DFT results

* monoclinic (NH4)2CrO4 (C2/m): r²SCAN+rVV10 mean atomic volume 8.5 Å³ per atom
* Hf2Pd2Ge (P4/mbm): DFT (r2SCAN) nearest-neighbour Hf–Pd distance 2.66 angstrom, nearest-neighbour Pd–Ge distance 2.82 angstrom
* monoclinic Ba2SrAl2P4 (C2/m): r²SCAN+rVV10 shifted to the HSE06 gap theoretical absorption onset energy minus bandgap 0.35 eV, direct absorption edge (α = 10 μm⁻¹) 2.41 eV, direct absorption coefficient at 589 nm 2.4 per μm, theoretical maximum power conversion efficiency of a 0.5 μm thick solar cell from direct absorption 19.9 %
* trigonal YCuTe2 (P3m1): hybrid DFT (HSE06) theoretical band gap 1.13 eV [measured: YCuTe2 (low-temperature trigonal, P-3m1): band gap 0.6 eV (ceramic)]
* cubic HfNbFe2 (Fm-3m): DFT (r2SCAN) mean atomic volume 15.0 Å³ per atom
* CaYCuAs2 (P63mc): DFT (r2SCAN) real part of the dielectric constant at a wavelength of 633 nm 21, imaginary permittivity ε″ at 633 nm 22
* trigonal Cs3IBr2 (P-3m1): hybrid DFT (HSE06) theoretical band gap 4.97 eV
* tetragonal Cu2AuInS4 (I-42m): DFT (r2SCAN) intraband plasma frequency 3.33 eV, Fermi velocity v_F (rms) 3.36 ×10⁵ m/s, resistivity–mean free path product (ρλ) 16.8 ×10⁻¹⁶ Ω m², ω_p,min 3.09 eV, highest plasma frequency ω_p in any direction 3.76 eV, ρ_0λ along the best axis 13.7 ×10⁻¹⁶ Ω m²
* trigonal BaLa2Co (P-3m1): DFT (r2SCAN) magnetization 0.042 T, spin polarization P at the Fermi energy -3 %
* tetragonal MgNi2Pt9 (P4/mmm): r²SCAN+SOC MAE density 0.80 MJ/m³, magnetocrystalline anisotropy energy 0.43 meV per magnetic atom
* tetragonal Mg6ZnGa (I4/mmm): DFT (r2SCAN) modulus of rigidity (G) 16.5 GPa, Young's modulus E 44.1 GPa, Poisson ratio 0.34, D_calc 2.87 g/cc, bulk modulus 44.3 GPa, universal elastic anisotropy (A_U) 5.3
* monoclinic CuAu8Zn2 (C2/m): DFT (r2SCAN) interband imaginary permittivity ε″ at 3 eV 7.7, interband imaginary permittivity ε″ at 5 eV 4.7
* tetragonal BiIn3Te4 (I4/mmm): r²SCAN+rVV10 (remark: metallic, and in good metals electrons carry most of the heat) Pugh's ratio B/G 3.27, compressional wave velocity 3.04 km/s, shear wave velocity 1.42 km/s, mean sound speed 1.60 km/s, characteristic Debye temperature Θ 151 K, κ_ph,min 0.33 W/(m·K)
* tetragonal PbCd4O5 (I4/m): r²SCAN shifted to the HSE06 gap refractive index n (λ → ∞) 2.48, ε_∞ 6.15, refractive index at 589 nm 2.75, zero-frequency electronic birefringence Δn(0) 0.023, birefringence Δn at 589 nm 0.105, direct absorption edge (α = 1 μm⁻¹) 2.66 eV
* monoclinic HgNp(PO4)2 (C2/m): hybrid DFT (HSE06) theoretical smallest direct gap 4.01 eV
* triclinic C14H28CoN2O16P4 (P-1): r²SCAN+rVV10 shifted to the HSE06 gap refractive index n (λ → ∞) 1.56, ε_∞ 2.43, refractive index at 589 nm 1.57, zero-frequency electronic birefringence Δn(0) 0.124, birefringence Δn at 589 nm 0.132, ν_d 69
* triclinic C20H14CdO10 (P-1): r²SCAN+rVV10 theoretical smallest direct gap 2.83 eV
* monoclinic Li4AlAsO6 (C2): r²SCAN shifted to the HSE06 gap index of refraction at 589 nm for light polarized perpendicular to the ab-plane 1.74, b-axis refractive index at 589 nm 1.77, n_a(589 nm) 1.77
* tetragonal Sr8GeBi5 (I-4): r²SCAN+rVV10 net spin moment 0.00 μB/atom
* orthorhombic LaBO3 (lanthanum borate) (Ama2): DFT (r2SCAN) electron effective mass along [010] 1.2 m₀, electron effective mass along [001] 1.3 m₀, m_e*[100] 1.6 m₀
* monoclinic Bi3Se2S2Cl (C2/m): r²SCAN+rVV10 shifted to the HSE06 gap theoretical absorption onset energy minus bandgap 0.60 eV, direct absorption edge (α = 10 μm⁻¹) 1.75 eV, direct absorption coefficient at 589 nm 14 per μm, theoretical maximum power conversion efficiency of a 0.5 μm thick solar cell from direct absorption 16.0 %
* monoclinic Ba2LaAg5S6 (C2/m): DFT (r2SCAN) hole eff. mass (b direction) 0.69 m₀, m_h at 27° to [100] 2.2 m₀, hole effective mass at 27° from the normal to the ab plane 3.5 m₀
* Hf4Co2Al5 (P2/m): DFT (r2SCAN) Hf 5d electron count per atom (filled states) 3.2, occupied Hf 5d band centre relative to E_F -2.35 eV, Co 3d electron count per atom (filled states) 7.8, occupied Co 3d band centre relative to E_F -2.19 eV, Al 3p electron count per atom (filled states) 2.3, occupied Al 3p band centre relative to E_F -2.94 eV
* orthorhombic LaPd2Cu3 (Cmmm): DFT (r2SCAN) Cu 3d electron count per atom (filled states) 9.7, occupied Cu 3d band centre relative to E_F -3.02 eV
* hexagonal WMnP2 (P6_3/mmc): DFT (r2SCAN) interband ε_2 averaged over 800–2500 nm 32
* orthorhombic BiIrS (Pca2_1): DFT (r2SCAN) energy separation ΔE to the next valence band 0.00 eV
* Ti6CrCo5 (Cmmm): DFT (r2SCAN) fractional change in magnetic moment per fractional change in volume 2.98, bulk modulus 161 GPa
* Cu2SnSe2S (Cmc21): hybrid DFT (HSE06) theoretical smallest direct gap 0.44 eV, theoretical band gap including spin-orbit coupling 0.43 eV, theoretical E_g^dir (with SOC) 0.43 eV
* orthorhombic KCuF5 (Imma): r²SCAN shifted to the HSE06 gap refractive index n (λ → ∞) 2.12, ε_∞ 4.50, refractive index at 589 nm 3.05, zero-frequency electronic birefringence Δn(0) 0.837, birefringence Δn at 589 nm 2.550, direct absorption edge (α = 1 μm⁻¹) 2.37 eV
* monoclinic Y4SnAsSe2 (P2/m): r²SCAN+rVV10 principal component of the electric field gradient at the arsenic site 2.19 ×10²¹ V/m², η_Q(As) 0.45, abs(C_Q) for As 16.5 MHz, highest As NQR frequency 8.51 MHz
* hexagonal CaAlGe (P-6m2): DFT (r2SCAN) intraband plasma frequency 2.44 eV, Fermi velocity v_F (rms) 4.74 ×10⁵ m/s, resistivity–mean free path product (ρλ) 40.8 ×10⁻¹⁶ Ω m², ω_p,min 1.66 eV, highest plasma frequency ω_p in any direction 2.75 eV, ρ_0λ along the best axis 32.4 ×10⁻¹⁶ Ω m²
* orthorhombic ordered Cs0.25K0.5Li0.25I (Cmcm): r²SCAN+rVV10 mean Cs Bader volume 43.1 Å3, mean K Bader volume 22.4 Å3, mean Li Bader volume 4.2 Å3, mean I Bader volume 62.3 Å3